compound  symmetry  case  measured  method  remark  volume [Å^3/atom]
Mg5ZnO6  P4/mmm  at 6 GPa  -  vdW-DF2  -  9.8
BaNiGa  P63/mmc  -  -  DFT-PBEsol  -  24.1
TiNb5C3  R3  -  -  hybrid DFT (HSE06)  -  13.7
trigonal AgC2N3  P3121  -  AgC2N3 (Pnma): volume 14.53 Å³/atom (diffraction)  DFT-PBEsol  -  14.5
Al4FeMn3  P4/mmm  -  -  DFT-PBEsol  -  12.2
SnO2  P1  -  SnO2 (P42/mnm): volume 11.92 Å³/atom (diffraction)  PET-OMat-S (machine-learned potential)  -  27.6
In2ScYN4  P4mm  -  -  DFT (r2SCAN)  -  12.9
ordered Cs1.5K0.5S  P-4m2  -  -  PET-OMAD-S (machine-learned potential)  -  40.6
WCu2Ag  P4/mmm  -  -  AM05  -  13.7
Ga2Al3PSb4  R3m  -  -  HISS  -  26.9
GaO  Imm2  -  -  vdW-DF3-opt1  -  15.2
Ag3ZnAl6  P-3m1  -  -  SevenNet-l3i5 (machine-learned potential)  -  16.9
Sn2MgS2Se  Immm  -  -  DFT (r2SCAN)  -  23.4
InAl3P3As  P3m1  -  -  rVV10  -  23.0
antiperovskite InSc3N  Pm-3m  -1.2% uniaxial strain along [110]  unstrained InSc3N (Pm-3m): volume 17.60 Å³/atom (diffraction)  optB88-vdW  -  17.5
V4CrFe3  C2  -  -  DFT (r2SCAN)  -  11.7
NiRuMo2  P4/mmm  -  -  r2SCAN+rVV10  -  13.6
Pt3S4Te2  C2/m  -  -  HSE06+D3(BJ)  doubtful: it relaxed to a cell whose proportions differ from the given one's by over 8%  19.6
Hf2CN4  P-3m1  +2% uniaxial strain along [0001]  -  DFT (LDA)  -  11.9
Mg2Pb4S3Se3  C2/m  -  -  MACE-MPA-0 (machine-learned potential)  -  25.7
AlBN2  P-4m2  -  -  PET-OMat-S (machine-learned potential)  -  8.1
BiPd4Ni  C2/m  -  -  DFT-PBEsol  -  15.4
NbVC2  R-3m  -  -  DFT-PBEsol  -  9.9
CuZnPt2Ba4Sb4  Imm2  -2% uniaxial strain along [001]  -  DFT (r2SCAN)  -  29.8